Calculated properties

formula, symmetry, case, expt., functional, result
Hf2Ge, "I4/mcm, tetragonal", +0.8% biaxial strain parallel to (110), "unstrained Hf2Ge (I4/mcm): band gap = 0 eV (metallic, no gap)", HISS+SOC, calculated E_gap 0.00 eV
corundum-type In2O3, -, -, In2O3 (Ia-3): electron mass = 0.3 m_e (crystalline), BLYP, average electron effective mass 0.16 mₑ